First-principles data

| crystal | space group | case | lab value | method | calculated electronic band gap [eV] |
|---|---|---|---|---|---|
| Ta2N | P-3m1 | - | Ta2N (hexagonal, P63/mmc): band gap = 0 eV (metallic, no gap) | WC | 0.00 |
| As2 Ga1 In3 P2 | No. 8 | biaxially strained by -1.6% in the (010) plane | - | HSE06 hybrid DFT | 0.83 |
| Cr1 Cu1 S2 | No. 160 | biaxially strained by +1% in the (0001) plane | Cr1 Cu1 S2 (R3m): band gap = 0.83 eV (nanostructure, UV-vis-NIR absorption) | HSE06 hybrid DFT | 1.11 |
| Mg1 S2 Se1 Zn2 | No. 156 | - | - | HSE06@PBE | 2.86 |